Simulation summary

Task: estimate the PBE0 result for copper metaborate CuB2O4.
Answer: atomic volume 8.8 Å³ per atom
As measured, it has a volume of 8.82 Å³/atom (diffraction).

Q: What does RPBE give for B3 AlP?
A: The total (electronic + ionic) dielectric constant is 10.3.
Experimentally, it has a static permittivity of 9.8 (300 K).

Q: What does optB86b-vdW give for Li2CdGeS4 [Pmn21]?
A: The atomic volume is 21.2 Å³ per atom.
Experiment gives it a volume of 21.10 Å³/atom (296 K, diffraction).

Task: estimate the HSE06 result for zircon-type CeVO4 (remark: in its own antiferromagnetic order).
Answer: magnetic moment per atom 0.00 μB per atom

Q: What does optB86b-vdW give for D022 VAl3 [I4/mmm]?
A: The spin moment at the V site is 0.00 Bohr magnetons.

Q: What does RPBE give for Bi2ZnB2O7 [Pba2]?
A: The heat of formation is -1.64 eV/atom.

Q: What does optB88-vdW give for Tl2SeO4 [Pnma]?
A: The bulk modulus K is 29 GPa.

Q: What does AM05 give for Sr [Fm-3m]?
A: The elastic modulus C33 is 14.7 GPa, the elastic modulus C44 is 14.0 GPa and the elastic modulus C66 is 14.0 GPa.
Experiment gives Sr (Fm-3m) a C44 of 9.9 GPa (from measured phonon spectra).

Task: estimate the PBE0 result for orthorhombic GdFeO3 (remark: of the electrons alone, at long wavelengths).
Answer: index of refraction (n) 2.25 and double refraction 0.0406

Task: estimate the r²SCAN+D4 result for olivine-type Tm2ZnS4.
Answer: a 13.261 angstrom, lattice parameter b 7.723 angstrom and unit cell dimension c 6.240 angstrom
Experimentally, it has a = 13.308, b = 7.769, c = 6.285 Å (diffraction, on the paper's own axes).

Q: What does r²SCAN0 give for P-phase NaNbO3 [Pbcm]?
A: The theoretical minimum direct band gap is 5.03 eV.
In experiments on NaNbO3 (Pbcm), the smallest direct gap is 4.45 eV (295 K, spectroscopic ellipsometry).

Task: estimate the HSE06+D3 result for cubic GaV4S8.
Answer: theoretical VBM–CBM gap 0.88 eV
In the lab, it shows a band gap of 0.26 eV (cubic lacunar spinel, single crystal, 300 K, infrared reflectivity).

Q: What does PBE give for ottemannite Sn2S3?
A: The heat of formation is -0.41 eV/atom.
As measured, it has a formation enthalpy of -254.5 kJ/mol (powder, 298 K, Knudsen effusion mass loss).

Task: estimate the HSE06 result for monoclinic WO3 [P21/c] (on the r2SCAN structure).
Answer: theoretical VBM–CBM gap 2.92 eV
In experiments on it, the band gap is 2.8 eV (n-type).

Task: estimate the revPBE result for monoclinic GaTe [C2/m] (remark: it relaxed far from the starting structure; the highest polar mode's).
Answer: zone-center transverse-optic mode frequency ω_TO 256 cm-1

Task: estimate the revPBE result for L12 ErPt3.
Answer: heat of formation -1.03 eV/atom
Measurements on it find a formation enthalpy of -370 kJ/mol, or -0.97 eV per atom (give or take 0.019, by direct synthesis calorimetry).

Q: What does r²SCAN0 give for monoclinic CaSi2O5?
A: The elastic modulus C33 is 403 GPa, the elastic modulus C44 is 31.8 GPa and the elastic modulus C66 is 103 GPa.

Q: What does HSE06 give for L12-ordered Mn3Ir?
A: The heat of formation is -0.33 eV/atom.

Task: estimate the r²SCAN0 result for CsCl-type TmAu [Pm-3m].
Answer: a 3.518 angstrom
Experimentally, it has a = 3.52 Å (diffraction).

Task: estimate the RPBE result for YAg [Pm-3m].
Answer: a 3.688 angstrom
In experiments on YAg (Pm-3m), a = 3.62 Å (CsCl type, 298 K).

Task: estimate the vdW-DF2 result for stibnite Sb2S3 [Pnma].
Answer: heat of formation -0.32 eV/atom
Measurements on it find a formation enthalpy of -36 kcal/mol (298 K).

Q: What does optB88-vdW give for Ca3Fe2Si3O12 [Ia-3d]?
A: The elastic modulus C33 is 260 GPa, the elastic modulus C44 is 75.0 GPa and the elastic modulus C66 is 75.0 GPa.
When it is measured, the C44 is 85 GPa (andradite, garnet, single crystal, 298 K, 96 mol% andradite).

Task: estimate the BLYP result for β-UO3 [P21] (remark: it relaxed far from the starting structure).
Answer: atomic volume 17.2 Å³ per atom
As measured, UO3 (Pm-3m) has a volume of 18.06 Å³/atom (diffraction).

Task: estimate the rVV10 result for V2GeC MAX phase.
Answer: G (polycrystalline average) 96.3 GPa, isotropic Young's modulus 244 GPa, aggregate Poisson's ratio 0.265, elastic modulus C11 276 GPa, elastic modulus C12 113 GPa and elastic modulus C13 128 GPa

Task: estimate the PBE result for NbNi3 [Pmmn].
Answer: a 4.256 angstrom, lattice parameter b 5.119 angstrom and unit cell dimension c 4.556 angstrom
In the lab, it shows a = 4.25, b = 5.11, c = 4.54 Å (diffraction, on the paper's own axes).

Task: estimate the r²SCAN+D3 result for rutile MnF2 (remark: D3 may have made this false).
Answer: elastic modulus C33 172 GPa, elastic modulus C44 28.1 GPa and elastic modulus C66 74.4 GPa
When MnF2 (P42/mnm) is measured, the C33 is 162.8 GPa (rutile, single crystal, ultrasonic light diffraction), the C44 is 30.9 GPa (rutile, single crystal, resonance frequency) and the C66 is 69.7 GPa (295 K, average of earlier room-temperature measurements).

Q: What does HSEsol give for double perovskite Sr2AlNbO6?
A: The atomic volume is 11.5 Å³ per atom.

Task: estimate the PET-OMAD, Reuss's bound at 300 K, on a structure that the potential relaxed and DFT didn't result for skutterudite RhAs3.
Answer: bulk modulus K 114 GPa
When it is measured, the bulk modulus is 130 GPa (skutterudite).

Q: What does PET-OMATPES (a learned potential that was trained on r²SCAN), at its own relaxed structure and not DFT's give for CuAl2O4 [Fd-3m]?
A: The heat of formation is -2.53 eV/atom.
Experiment gives it a formation enthalpy of -1824 kJ/mol (powder, DSC of the reaction with CO).

Q: What does r²SCANh give for ilmenite NiTiO3 [R-3] (structure from r2SCAN with a Hubbard U correction)?
A: The theoretical VBM–CBM gap is 3.80 eV.

Task: estimate the r²SCANh result for A15 V3Si.
Answer: atomic volume 12.7 Å³ per atom
When V3Si (Pm-3n) is measured, the volume is 13.15 Å³/atom (diffraction).

Task: estimate the BLYP result for B19 TiPd.
Answer: atomic volume 16.4 Å³ per atom
Experiment gives TiPd (Pm-3m) a volume of 16.08 Å³/atom (diffraction).